Au3AsTe4 (space group Pmn21); HSE; calculated VBM–CBM gap 0.00 eV
NaUO3 (space group Pnma); r²SCAN; enthalpy of formation -3.14 eV/atom; vs measured: formation enthalpy -1496 kJ/mol (298.15 K, solution calorimetry)
Ti3Ni4As4 (space group Immm), (100) surface; r²SCAN; E_vac − E_F 4.44 eV
Th3GeSi (space group Cmmm), (021) surface; r²SCAN; E_vac − E_F 3.57 eV
Li2CaI4(1 0 0) slab (space group C2/m); r2SCAN+rVV10; γ_surf 0.15 J/m²
V3O6(AsO4) (space group P-4m2); r2SCAN+U; magnetic moment per atom 0.00 Bohr magnetons per atom
Cs2AgF6 (space group I4/mmm), (112) surface; r²SCAN; γ_surf 0.15 J/m²
Na4RuO4 (space group P-1); r²SCAN; D_calc 3.38 g/cm^3; energy above the convex hull of competing phases 88 meV per atom; atomisation energy per atom 3.85 eV/atom
LuFe4Al8 (space group I4/mmm); r²SCAN; D_calc 5.46 g/cm^3; energy above the convex hull of competing phases -30 meV per atom; atomisation energy per atom 4.35 eV/atom; DOS at E_F 0.45 per eV per atom
CuZn2GaTe4 (space group I-42m); r²SCAN; shear modulus G 27 GPa; E-modulus 68 GPa
Li2CdGeSe4 (space group I-4); r²SCAN; bulk modulus K 35 GPa
chalcopyrite CdSiAs2; DD-r2SCANH with spin-orbit coupling; calculated VBM–CBM gap 1.54 eV; vs measured: band gap 1.55 eV
cryolite-type Na3ScCl6; HSE; calculated VBM–CBM gap 5.62 eV
Hf2TiN2 (space group C2/m); r²SCAN; D_calc 11.04 g/cm^3; energy above the convex hull of competing phases 28 meV per atom; atomisation energy per atom 7.01 eV/atom; DOS at E_F 0.37 per eV per atom
dhcp La; r²SCAN; shear modulus G 12 GPa; E-modulus 31 GPa; vs measured: shear modulus 14.9 GPa (dhcp), Young's modulus 38 GPa (dhcp)
Ba2PdO3 (space group Immm); r²SCAN; enthalpy of formation -2.20 eV/atom